Computed values

We ran r²SCAN+rVV10 on Ga16Ru7Sc6 (111) (space group Fm-3m) and found that its surface energy is 1.71 J/m².
We ran optB86b-vdW on Nb2Ti3 (space group I4/mmm) and found that its net magnetic moment is 0.00 μB per atom.
When WC-type VN (space group P-6m2) is calculated with r2SCAN meta-GGA, the net magnetic moment is 0.00 μB per atom.
We ran r²SCAN+rVV10 on In3Hg8K3 (011) (space group Immm) and found that its surface energy is 0.50 J/m².
When WBiO2 (space group P2/c) is calculated with r2SCAN meta-GGA, the formation energy is -1.01 eV per atom.
When Y4IrTe3 (space group Cmmm) is calculated with r²SCAN+rVV10, the elongation of the equilibrium shape is 1.06, the flatness of the equilibrium shape is 1.003, the share of the equilibrium shape on its main form of face is 54 %, the mean surface energy of the equilibrium shape is 0.77 J/m², the formation energy of a 5 nm particle is -1.217 eV per atom and the sphericity of the equilibrium shape is 0.87.
When ZrNCl (space group R-3m) is calculated with r²SCAN+rVV10, the shear modulus is 27 GPa and the Young's modulus is 69 GPa.
We ran r2SCAN meta-GGA on Ag5Pt (space group P-62m) and found that its density is 12.04 g/cm³, its energy above competing phases is 21 meV/atom, its cohesive energy is 3.35 eV/atom and its states at Fermi level is 0.27 per eV per atom.
When the (010) surface of NaGe3P3 (space group Pmc21) is calculated with r2SCAN meta-GGA, the ionization potential is 4.75 eV.
We ran the study of adsorption in HSE06+D4 (starting from r²SCAN's structures) on MgZrB2O6 (01-12) (space group R-3) (slab: large) and found that its adsorption energy of OH by HSE06+D4 is 2.10 eV.
When Zn4Cd3HgMg8S16 (space group I-4m2) is calculated with r²SCANh, the volume is 22.4 Å³ per atom.
When the (221) surface of Cu3AsSeS3 (space group Cm) is calculated with r2SCAN meta-GGA, the surface energy is 0.32 J/m².
When UBr3F (space group C2/m) is calculated with r²SCAN+D4, the formation energy is -2.18 eV per atom.
We ran r2SCAN meta-GGA on Cu3Pd2Ca (11-21) (space group P6/mmm) and found that its adsorption energy of whole CO2 in r2SCAN is -1.10 eV.
As measured, Mg2Si (Fm-3m) has a band gap of 0.78 eV (antifluorite, indirect, extrapolated to 0 K, electrical measurements). When cubic magnesium silicide (start: r²SCAN) is calculated with GW (G₀W₀@r²SCAN), the calculated band gap is 0.82 eV.
When Nb3Si (001) (space group I-4) is calculated with r2SCAN meta-GGA, the surface energy is 2.45 J/m².
When SnCa3Te4 (110) (space group P4/mmm) is calculated with r²SCAN+rVV10, the surface energy is 0.42 J/m².
We ran r²SCAN+U on Mo15TiY16O48 (space group P-1) and found that its shear modulus is 71 GPa and its Young's modulus is 188 GPa.
When Pd17In4Se4 (space group I4/m) (element: Pd) is calculated with r²SCAN, initial state alone, the mean initial-state estimate of the Pd 3d5/2 binding energy is 335.23 eV and the range of the initial-state estimates of Pd 3d5/2 over the sites is 0.36 eV.
We ran r²SCAN+U on BaCd2V2O8 (space group I41/acd) and found that its volume is 14.5 Å³ per atom.
Experiment gives Ta2C (P-3m1) a formation enthalpy of -0.737 eV/atom (298 K). When α-tantalum hemicarbide (space group P-3m1) is calculated with r2SCAN meta-GGA, the formation energy is -0.69 eV per atom.
When PdAl3 (space group P21/m) is calculated with r2SCAN meta-GGA, the bulk modulus is 113 GPa.
We ran GGA-PBEsol on V2TaC2 (space group R-3m) and found that its formation energy is -0.57 eV per atom.
When GdNa3I6 (space group C2) is calculated with PBEsol ΔSCF, scaled to measurement, the estimated energy of Ce³⁺'s lowest 4f-5d absorption is 3.37 eV.